With PET-OMat-S (machine-learned potential), we obtain for orthorhombic GeSbScSe₄ (Cmme) a lowest optical-branch frequency at the BZ center (negative for an imaginary mode) of -136.9 cm-1.

Calculations on Mo3ReS5Se3 (P3m1) (+2.4% uniaxial strain along [11-20], other dimensions held) with GFN1-xTB (tight binding) (remark: doubtful: it relaxed to a cell whose proportions differ from the given one's by over 8%) yield a density of states within about 0.4 eV of the Fermi energy of 0.284 states/eV per atom, a ΔE vs. the undeformed cell of 3.900 meV atom⁻¹ and a σ (uniaxial, tension positive) of 2.834 GPa.

With PET-OMat-S (machine-learned potential), we obtain for trigonal CGe₅Si₃Ta₃ (P3m1) a bulk modulus B0 of 86 GPa.

With revPBE, we obtain for trigonal Hg₅MgS₃Se₃ (P3m1) (remark: doubtful: it includes the strain energy of another functional's geometry) a ΔEf of -0.50 eV atom⁻¹.

With DFT-PBEsol, we obtain for monoclinic InN₄Sc₂Y (P2/m) a lowest optical-branch frequency at the BZ center (negative for an imaginary mode) of 113.4 cm-1.

With DFT-PBEsol, we obtain for cubic AgAlNi₂ (F-43m) (at 12 GPa) a mean atomic volume of 11.9 Å^3/atom.

Calculations on rhombohedral CrCuF₁₂Li₆ (R-3) with PBE+U yield a net spin moment of 0.05 μB per atom.

Calculations on rhombohedral AsGaInP (R3m) (-0.75% biaxial strain in the (0001) plane) with DFT-PBE yield a relative change in the (0001) interplanar spacing of 0.369 %.

Calculations on hexagonal Co₂FeNi (P-6m2) with DFT-PBEsol yield a bare c-axis plasma frequency ωp,c of 5.016 eV, a mean ρ0 × λ over crystal directions of 6.603 10⁻¹⁶ Ω m², a product of resistivity and electron mean free path in the ab plane of 6.103 10⁻¹⁶ Ω m² and a (ρλ)_c of 7.895 10⁻¹⁶ Ω m².

Calculations on trigonal SeSn₃Te₂ (P-3m1) (at 2 GPa) with DFT-PBEsol (remark: without LO-TO splitting) yield a highest Γ-point phonon frequency of 150 cm-1.

Calculations on monoclinic MoRuTi₂ (P2/m) with DFT (r2SCAN) yield a density of states within about 0.2 eV of the Fermi energy of 1.045 states/eV per atom and a Fermi-surface average of vF of 3.705 10⁵ m/s.

With DFT (LDA), we obtain for hexagonal Co₇Ge₄ (P-6m2) (+1.5% biaxial strain in the (0001) plane) a lattice parameter a of 3.940 Å, a cell length c of 9.595 Å, a ρ_calc of 9.052 g cm⁻³, an average nearest-neighbor distance of 2.312 Å, a shortest Co nearest-neighbour distance of 2.275 Å and a longest center-to-vertex distance in the Co coordination polyhedron of 2.598 Å.

With DFT-PBEsol, we obtain for wurtzite MgO (P6₃mc) (+1.12% shear strain between [1-100] and [11-20]) (remark: without LO-TO splitting) a highest Γ-point phonon frequency of 528 cm-1. Experiment gives unstrained MgO (rocksalt, Fm-3m) a highest zone-centre phonon of 396 cm⁻¹ (single crystal, 300 K, infrared spectroscopic ellipsometry).

With DFT-PBE, we obtain for TiHfCN (P4/mmm) (+1.5% biaxial strain in the (001) plane) a lowest optical-branch frequency at the BZ center (negative for an imaginary mode) of 212.4 cm-1.

With DFT (LDA), we obtain for orthorhombic S₃TeW₂ (Imm2) an electron effective mass m* of 0.43 m_0.

With DFT-PBE, we obtain for CuNi2Sn (Fm-3m) a ρ_calc of 9.253 g cm⁻³, an average nearest-neighbor distance of 2.594 Å, a lattice parameter a of 5.992 Å and a mean Cu-site bond distance (CN = 8) of 2.594 Å. In experiments on it, a = 5.934 Å (D0_3).

With AM05, we obtain for ScGaAl2N4 (P3m1) (P3m1 order with 40% unlike pairs) a mean atomic volume of 11.6 Å^3/atom.

With DFT (r2SCAN), we obtain for Rb3Bi2 (C2/c) (remark: doubtful: it includes the strain energy of another functional's geometry) a ΔEf of -0.46 eV atom⁻¹.

Calculations on trigonal AlN₂W (P3m1) (+1.5% biaxial strain in the (0001) plane) with DFT (r2SCAN) yield a calculated electronic band gap of 0.00 eV.

With HSE06@PBE, we obtain for B2 FLi (at 6 GPa) a calculated min. direct gap of 11.54 eV. When FLi (NaCl structure, Fm-3m) at ambient pressure is measured, the band gap is 13.6 eV.

With DFT-PBEsol, we obtain for orthorhombic Pt₂Si₃Ta (Pmc2₁) a calculated electronic band gap of 0.00 eV.

Calculations on orthorhombic B₈LaThW₂ (Amm2) with DFT (LDA) yield a density of states within about 0.4 eV of the Fermi energy of 0.248 states/eV per atom.

With DFT-PBEsol, we obtain for cubic BiNiY (F-43m) (on the lattice of YPdBi) a lowest optical-branch frequency at the BZ center (negative for an imaginary mode) of 123.2 cm-1.

With LAK, we obtain for Sr2ZrSnO6 (P4/m) (+2% biaxial strain in the (001) plane) an electron effective mass m* of 0.45 m_0.